First-principles data

Task: estimate the rev-vdW-DF2 result for HfTiO4 (C2/m) (-0.8% biaxial strain in the (001) plane).
Answer: calculated lowest direct bandgap 3.029 eV

Q: What does PBE give for rhombohedral NiBrI (R3m) ((0001) plane strained biaxially by -1.5%)?
A: The maximum local spin moment is 1.246 μ_B.

Task: estimate the PBEsol result for triclinic LaB2O4Cl (P-1) (external pressure of 12 GPa).
Answer: largest La–ligand distance in the first coordination shell 2.635 angstrom and volumetric strain -11.99 %

Task: estimate the CHGNet 0.3.0 (machine-learned potential) result for hexagonal V2GaN (P63/mmc) (+2% axial strain along [0001] at fixed cross-section).
Answer: strain energy Es 3.033 meV atom⁻¹ and stress along the uniaxial loading direction (positive for tension) 3.568 GPa

Q: What does PET-OMat-S (machine-learned potential) give for In6Ga2Te7S (Amm2) (at 2 GPa)?
A: The volume per atom is 29.2 Å³ per atom.

Q: What does SCAN give for rock salt lead monotelluride?
A: The volume per atom is 34.1 Å³ per atom.
Experiment gives it a volume of 33.36 Å³/atom (120 K, diffraction).

Task: estimate the r2SCAN result for orthorhombic Hf2SnSiO8 (Immm).
Answer: theoretical density 7.882 g/cc, nearest-neighbor distance averaged over all atoms 1.912 angstrom, cell length a 6.553 angstrom, b lattice parameter 6.592 angstrom and unit-cell parameter c 12.32 angstrom

Q: What does PBEsol give for rhombohedral ZrSiC2 (R3m) ((0001) plane strained biaxially by +3.6%) (remark: without LO-TO splitting)?
A: The top zone-centre optical mode is 747 cm^-1.

Q: What does PET-OMat-S (machine-learned potential) give for rhombohedral Ti4HfCN4 (R3m) ((0001) plane strained biaxially by -2.25%)?
A: The strain energy Es is 15.99 meV atom⁻¹ and the ⟨σ∥⟩ (tension positive) is -11.43 GPa.

Task: estimate the SevenNet-0 (machine-learned potential) result for YLi3 (Fm-3m).
Answer: volume per atom 23.7 Å³ per atom

Task: estimate the PBE result for cubic lithium zinc nitride (LiZnN) (P-43m) (remark: doubtful).
Answer: total (electronic + ionic) dielectric constant 20.2

Q: What does PET-OMAD-S (machine-learned potential) give for tetragonal Li2PbPBi (P4mm)?
A: The formation enthalpy is -0.17 eV per atom.

Q: What does HSE06 give for cubic AuCo4InS8 (F-43m) (external pressure of 4 GPa)?
A: The calculated lowest direct bandgap is 1.995 eV.

Task: estimate the rev-vdW-DF2 result for monoclinic MnSbTe3 (C2/m).
Answer: total magnetic moment per atom 0.00 μ_B/atom

Task: estimate the MACE-MPA-0 (machine-learned potential) result for wurtzite magnesium monoxide ((11-20) plane strained biaxially by -3%).
Answer: strain energy Es 10.37 meV atom⁻¹ and ⟨σ∥⟩ (tension positive) -4.160 GPa

Task: estimate the PBE result for Pb2TiSnO6 (P4/mmm).
Answer: calculated lowest direct bandgap 1.840 eV